Calculated properties

PET-OMAD-S (machine-learned potential) gives Ni₂PAs (P-6m2, no. 187) (remark: without LO-TO splitting) a highest-frequency Γ mode without LO–TO splitting of 324 cm-1.

PET-OMat-S (machine-learned potential) predicts that Mg3Zn5S7Se (P3m1) has a minimum optical phonon frequency ω_min at the Γ point (imaginary modes negative) of 26.25 cm-1.

GGA-PBE gives LiAg₃Rh₂O₆ (C2/m, no. 12) (remark: doubtful: the smearing may have much effect on the result) a magnetic moment per atom of 0.16 μB/atom.

r²SCAN predicts that Pt₃PdGeSi₃ (Pm, no. 6) has an average volume per atom of 15.4 A^3/atom.

optB88-vdW predicts that 3R-NbSe₂ has an electronic DOS in a window of about ±0.2 eV centered on the Fermi energy of 0.961 states/eV per atom and a ⟨vF⟩ of 2.240 10⁵ m/s.

PBE0@PBE predicts that wurtzite InP (+1.2% strain applied along the [0001] axis) has a computed lowest direct band-gap energy E_dir of 1.932 eV. Experiment gives InP (P63mc) a band gap of 1.42 eV (nanostructure, 300 K, photoluminescence).

GGA-PBE gives Mg2CdZn3O6 (P3m1) a ΔHf of -1.75 eV atom⁻¹.

r²SCAN predicts that rock-salt MgS (Fm-3m) has a computed lowest direct band-gap energy E_dir of 4.642 eV.

MACE-MPA-0+D3(BJ) (machine-learned potential) gives Sr₃ZnO₄ (Pm-3m, no. 221) a longitudinal wave velocity of the polycrystalline aggregate of 5.968 km/s, a transverse sound velocity vt of the polycrystalline aggregate of 3.524 km/s and a θD from the mean sound velocity of 465.0 K.

r²SCAN gives CaCl2 (P42/mnm) an average volume per atom of 28.5 A^3/atom. Experiment gives CaCl2 (Pnnm) a volume of 28.09 Å³/atom (diffraction).

PET-OMat-S (machine-learned potential) gives yavapaiite-type BaMoP₂O₈ an average volume per atom of 14.9 A^3/atom. As measured, BaMoP2O8 (C2/m) has a volume of 14.06 Å³/atom (diffraction).

rev-vdW-DF2 gives Mo₂SeTe₃ (P3m1, no. 156) an a of 3.476 angstrom, a cell length c of 13.79 angstrom, a theoretical density of 7.522 g/cm^3, an average nearest-neighbour interatomic distance of 2.672 angstrom, a distance from selenium to the closest atom in its first coordination shell of 2.569 angstrom and a longest Se–X distance (X = first-shell neighbor) of 2.569 angstrom.

WC gives Sr₂SO (P4/mmm, no. 123) a computed lowest direct band-gap energy E_dir of 2.110 eV.

Stillinger-Weber (force field) predicts that CdZnS₂ (P3m1, no. 156) (biaxially strained by +2.4% in the (0001) plane) has an average volume per atom of 22.8 A^3/atom.

DFT-LDA gives PtPd₂ (Immm, no. 71) a computed band gap Eg of 0.00 eV.

GGA-PBEsol predicts that LuAgZnP₂ (P3m1, no. 156) (+2% strain along [0001], no Poisson relaxation) has a strain-induced change in total energy of 3.201 meV/atom and a tension-positive uniaxial stress of 2.893 GPa.

PET-OMAD-S (machine-learned potential) predicts that PdPtSbSn (P3m1) (remark: without LO-TO splitting) has a highest-frequency Γ mode without LO–TO splitting of 204 cm-1.

LAK gives Ag3Cu2NiSn2 (R3m) an electronic DOS in a window of about ±0.2 eV centered on the Fermi energy of 0.345 states/eV per atom.

GGA-PBE gives In₂NiSn (P3m1, no. 156) (under 4 GPa) a computed band gap Eg of 0.00 eV.

r2SCAN+D3(BJ) predicts that GaAl₃O₆ (R-3, no. 148) (remark: doubtful: it includes the strain energy of another functional's geometry) has a ΔHf of -2.95 eV atom⁻¹.

DFT-LDA predicts that ZnSnO₂ (P4mm, no. 99) (remark: doubtful) has a directionally averaged hole effective mass (harmonic mean) of 1.046 mₑ.

GGA-PBE gives Sc₄HfZrSi₂O₁₄ (Cm, no. 8) an electron effective mass of 2.30 mₑ.

HSE06+D3(BJ)-ATM predicts that Ga₆AlN₇ (C2/m, no. 12) (constrained to the Sc₆AlN₇ lattice) has a computed lowest direct band-gap energy E_dir of 1.568 eV.

MACE-MPA-0 (machine-learned potential) gives PbGeO₂ (Cmc2₁, no. 36) a minimum optical phonon frequency ω_min at the Γ point (imaginary modes negative) of -88.42 cm-1.

GGA-PBE gives TiFePt₃Ni₃ (P-4m2, no. 115) a theoretical density of 13.42 g/cm^3, an average nearest-neighbour interatomic distance of 2.615 angstrom, an a of 3.774 angstrom, a cell length c of 7.515 angstrom and an average of the 12 shortest interatomic distances from the Ti site of 2.709 angstrom.

PBE+U gives rutile NiF2 (P42/mnm) a computed lowest direct band-gap energy E_dir of 5.250 eV. Measurements on it find a band gap of 9.0 eV.

PET-OMat-S (machine-learned potential) gives In₂S₂Te (I4/mmm, no. 139) (remark: doubtful: it relaxed to a cell whose proportions differ from the given one's by over 8%; without LO-TO splitting) a highest-frequency Γ mode without LO–TO splitting of 217 cm-1.

PBEsol+D3(BJ) gives Ge₃Si₃N₈ (C2, no. 5) (remark: doubtful) a directionally averaged hole effective mass (harmonic mean) of 1.450 mₑ.

GGA-PBEsol predicts that V₂WMoTe₈ (Pmm2, no. 25) (biaxially strained by -1.5% in the (010) plane) (remark: doubtful) has an electronic DOS in a window of about ±0.4 eV centered on the Fermi energy of 0.552 states/eV per atom.

GGA-PBE gives C (Fd-3m) a computed lowest direct band-gap energy E_dir of 5.582 eV. Experimentally, it has a smallest direct gap of 7.02 eV (diamond, single crystal, 295 K, reflectance).

HSE06@PBE gives a 2D sheet of SnSiS₂Se₂ (biaxially strained in plane by +1.5%) a computed lowest direct band-gap energy E_dir of 1.399 eV.

AM05 predicts that Rb2NiTe2 (Immm) (+4.5% shear strain between [100] and [010]) has a computed band gap Eg of 0.40 eV.